Task: estimate the rev-vdW-DF2 result for GeScSb₃Te₇ (space group P3m1, no. 156).
Answer: cell volume per atom 31.1 Å³/atom

Q: What does PBEsol give for LiPtF₆ (space group R3̄, no. 148) (+1.5% isotropic strain within the (0001) plane) (remark: doubtful)?
A: The cell length a is 5.087 angstrom.
Experimentally, unstrained LiPtF6 (R-3) has a = 5.027, c = 13.656 Å (299 K, synchrotron powder XRD).